hybrid DFT (HSE06) gives Sn substituting for In in Np2Pd2In (P4/mbm) (1 in 6) (remark: not the ground state) a largest atomic spin magnetic moment of 3.647 μ_B. PBEsol+U+SOC predicts that uranium nitride chloride (UNCl) (P4/nmm, #129) has a largest atomic spin magnetic moment of 1.390 μ_B and a largest absolute orbital contribution to an atom's magnetic moment of 1.555 μ_B. DFT (PBEsol) predicts that a thin (10-10)-oriented layer of Fe6Co5Ni (around 10 Å thick, {211} surface in the parent cubic setting, substitutional Ru on the outermost Fe sites) has a largest atomic spin magnetic moment of 2.817 μ_B. rev-vdW-DF2 gives Cr2Ga2Se3S3 (Cm, #8) a largest atomic spin magnetic moment of 2.899 μ_B and a formation energy referenced to the Cmc21 phases of CrGaSe3 and CrGaS3 of 10.01 meV atom⁻¹. r2SCAN+rVV10 predicts that the (100) perovskite InCrO3 surface (5.4 Å slab) (remark: not the ground state) has a largest atomic spin magnetic moment of 2.454 μ_B. DFT (r2SCAN) gives copper substituting for ruthenium in TbRuGa3 (Pm-3m, #221) (substituted fraction x = 1/6) a largest atomic spin magnetic moment of 6.017 μ_B. DFT (r2SCAN) gives NaErO2 (R-3m, #166) a largest atomic spin magnetic moment of 2.953 μ_B. Experiment gives GeCu2O4 (I41/amd) an ordered moment of 0.89 μB (for Cu, 2 K, neutron powder diffraction). DFT (LDA) gives GeCu2O4 (C2/c, #15) a largest atomic spin magnetic moment of 0.000 μ_B. HISS predicts that a thin (10-10)-oriented layer of KCoCl3 (thickness ≈ 12 Å, indices referred to the ordered cell, Na substituted for the outermost K) has a largest atomic spin magnetic moment of 2.698 μ_B. hybrid DFT (HSE06) gives plutonium trichloride (PuCl3) (P63/m, #176) a largest atomic spin magnetic moment of 4.779 μ_B. DFT (PBEsol) predicts that the (001) surface of Np2Se5 (P42/nmc) (5.2 Å film) (remark: doubtful: the k-mesh, or the interpolation on it, may be too coarse) has a largest atomic spin magnetic moment of 3.441 μ_B. DFT (PBEsol) predicts that ScBiFe2O6 (Amm2) (remark: not the ground state) has a largest atomic spin magnetic moment of 3.647 μ_B. SCAN+rVV10 gives the (100) surface of ErCrO3 (Pnma) (5.5 Å film) a largest atomic spin magnetic moment of 3.059 μ_B. DFT (r2SCAN) predicts that KHoS2 (R-3m, #166) (remark: not the ground state) has a largest atomic spin magnetic moment of 3.962 μ_B. LDA+U predicts that the (110) Rb2CuCl2Br2 surface (Cmce, #64) (9.8 Å slab) has a largest atomic spin magnetic moment of 0.472 μ_B. DFT (r2SCAN) predicts that CaCoTeO5 (C2/c) has a largest atomic spin magnetic moment of 2.498 μ_B.